Simulation summary

| compound | symmetry | system | functional | result | measured |
|---|---|---|---|---|---|
| α-rhombohedral B | - | +3% uniaxial deformation along [1-100] | PET-MAD-S 1.6 (machine-learned potential) | E_strained − E_unstrained 7.881 meV per atom; σ_uniaxial (tensile > 0) 11.33 GPa | - |
| RuAlN | P4/nmm | - | DFT (PBE) | electronic DOS in a window of about ±0.2 eV centered on the Fermi energy 0.366 states/eV per atom | - |
| tetragonal CdNaO2 | P4/mmm, tetragonal | - | DFT (PBE) | electronic DOS in a window of about ±0.2 eV centered on the Fermi energy 1.139 states/eV per atom; mean Fermi speed 1.712 10⁵ m/s | - |
| LaYO3 | C2/m | -1% biaxial strain in the (001) plane | PW91 | CBM effective mass 1.39 m0 | - |
| HfSSe | - | sheet | DFT-LDA | electron affinity (EA) 5.35 eV | - |
| hexagonal MoP | P63/mmc, hexagonal | starting prototype: NiAs | DFT (PBEsol) | atomic volume 14.1 Å³ per atom | MoP (P-6m2): volume 14.35 Å³/atom (diffraction) |
| cubic NSc | Fm-3m, cubic | keeping the NbN lattice | AM05 | bulk modulus B 266 GPa | NSc (Fm-3m): bulk modulus 221 GPa (powder, synchrotron XRD in a diamond anvil cell to 53.9 GPa) |
| PtPdGe2 | P21/m | +1.5% uniaxial strain along [010] | DFT (PBEsol) | maximum first-shell bond length around palladium 2.953 Å; ⟨ε⊥⟩ -0.583 % | - |